MACE-MPA-0 (machine-learned potential) predicts that Ag3AuS2 (R32) has a mean atomic volume of 25 A^3/atom. Experimentally, Ag3AuS2 (P4132) has a volume of 19.13 Å³/atom (diffraction).

GGA-PBEsol gives MnRh2Sb (I4/mmm) (remark: doubtful) a magnetocrystalline anisotropy per atom (positive favours an easy axis over an easy plane) of -0.152 meV/atom.

TASK gives half-Heusler BiNiY (F-43m) (-1% biaxial strain in the (001) plane) a calculated bandgap energy of 0.4 eV.

SevenNet-l3i5 (machine-learned potential) gives CdSnP2 (P-4m2) a formation enthalpy of -0.1 eV/atom. As measured, CdSnP2 (I-42d) has a formation enthalpy of -89.8 kJ/mol.

GFN1-xTB (tight binding) gives rhombohedral indium aluminum phosphide In<sub>2</sub>Al<sub>3</sub>P<sub>5</sub> (R3m) (+2% biaxial strain in the (0001) plane) an E<sub>strained</sub> − E<sub>unstrained</sub> of 7.219 meV/atom and an avg. in-plane stress (+ = tension) of 2.436 GPa.

SevenNet-l3i5 (machine-learned potential) predicts that hexagonal ruthenium telluride Ru<sub>2</sub>Te (P6<sub>3</sub>/mmc) (remark: without LO-TO splitting) has a top zone-centre optical mode of 195 1/cm.

r²SCAN+rVV10 predicts that hexagonal gallium aluminum selenide GaAlSe<sub>2</sub> (P-6m2) has a hole effective mass (harmonic mean over directions) of 0.388 mₑ.

RPA@PBEsol predicts that rhombohedral silver manganese sulfide AgMnS<sub>2</sub> (R3m) (remark: doubtful: it includes the strain energy of another functional's geometry) has a formation enthalpy of -0.5 eV/atom.

r²SCAN gives In2BiTe (R-3m) a bulk elastic modulus of 47 GPa.

GGA-PBEsol predicts that trigonal Co-Au-Sn compound Co<sub>3</sub>AuSn<sub>2</sub> (P-3m1) (no spin) has an electronic density of states near the Fermi level (within about 0.4 eV) of 0.976 states/eV per atom and a total energy with respect to the ferromagnetically initialised solution of 7.39 meV per Co atom.

rev-vdW-DF2 predicts that hexagonal vanadium telluride VTe<sub>2</sub> (P6<sub>3</sub>mc) has a lattice parameter a of 3.583 Å, a cell length c of 13.57 Å, a mass density of 6.740 g cm⁻³, a mean nearest-neighbour distance of 2.695 Å, a smallest first-neighbour distance of tellurium of 2.694 Å and a distance from Te to its farthest first-shell neighbor of 2.697 Å.

GGA-PBEsol gives tetragonal O<sub>2</sub>Pb<sub>2</sub>Se<sub>2</sub>Zr (I4/mmm) an electron effective mass m* of 0.26 mₑ.

vdW-DF3-opt1 predicts that rhombohedral Mo-Cu compound MoCu (R-3m) has a mean atomic volume of 14 A^3/atom.

r²SCAN predicts that monoclinic cobalt molybdenum silicide CoMo<sub>2</sub>Si<sub>2</sub> (C2/m) has a formation enthalpy of -0.3 eV/atom.

r²SCAN+rVV10 gives trigonal ruthenium nickel germanide RuNi<sub>7</sub>Ge<sub>4</sub> (P-3m1) a formation enthalpy of -0.2 eV/atom.

r²SCAN+SOC gives tetragonal Cu<sub>2</sub>GeSb<sub>2</sub>Sc<sub>2</sub>Si (P-4m2) an electronic density of states near the Fermi level (within about 0.2 eV) of 0.441 states/eV per atom.

GGA-PBEsol predicts that monoclinic Hg<sub>3</sub>SSnTe<sub>3</sub> (Cm) has an electronic density of states near the Fermi level (within about 0.4 eV) of 0.345 states/eV per atom.

GGA-PBEsol predicts that triclinic Al<sub>5</sub>As<sub>4</sub>Ga<sub>3</sub>P<sub>4</sub> (P1) (-3% uniaxial strain along [100]) has an electronic density of states near the Fermi level (within about 0.4 eV) of 0.284 states/eV per atom, an E<sub>strained</sub> − E<sub>unstrained</sub> of 3.233 meV/atom and an axial stress under uniaxial loading (tensile positive) of -2.267 GPa.

r²SCAN predicts that monoclinic strontium nickel palladium selenide Sr<sub>2</sub>NiPdSe<sub>4</sub> (C2/m) has a mean atomic volume of 25 A^3/atom.

GGA-PBEsol gives tetragonal Ca-Cu-Sn compound CaCu<sub>2</sub>Sn<sub>2</sub> (I4/mmm) a mass density of 6.430 g cm⁻³, a mean nearest-neighbour distance of 2.726 Å, a lattice parameter a of 4.365 Å, a cell length c of 10.97 Å and a mean bond length between the Cu site and its 4 nearest neighbours of 2.560 Å.

QSGW gives tetragonal lead hafnium titanium oxide Pb<sub>2</sub>HfTiO<sub>6</sub> (P4/mmm) a calculated bandgap energy of 3.2 eV.

GGA-PBEsol predicts that tetragonal yttrium cobalt platinum silicide Y<sub>2</sub>CoPt<sub>3</sub>Si<sub>4</sub> (P-4m2) has a magnetization M of 0.1 μ_B/atom.

GGA-PBEsol gives rhombohedral scandium indium selenide Sc<sub>2</sub>InSe (R-3m) (+1.5% uniaxial strain along [11-20]) an electronic density of states near the Fermi level (within about 0.2 eV) of 0.554 states/eV per atom, an average Fermi velocity of 3.808 10⁵ m/s, an E<sub>strained</sub> − E<sub>unstrained</sub> of 1.048 meV/atom and an axial stress under uniaxial loading (tensile positive) of 1.015 GPa.

mTASK gives trigonal manganese selenide MnSe (P-3m1) (-2% biaxial strain in the (0001) plane) a largest single-site spin moment (m<sub>max</sub>) of 4.522 μB.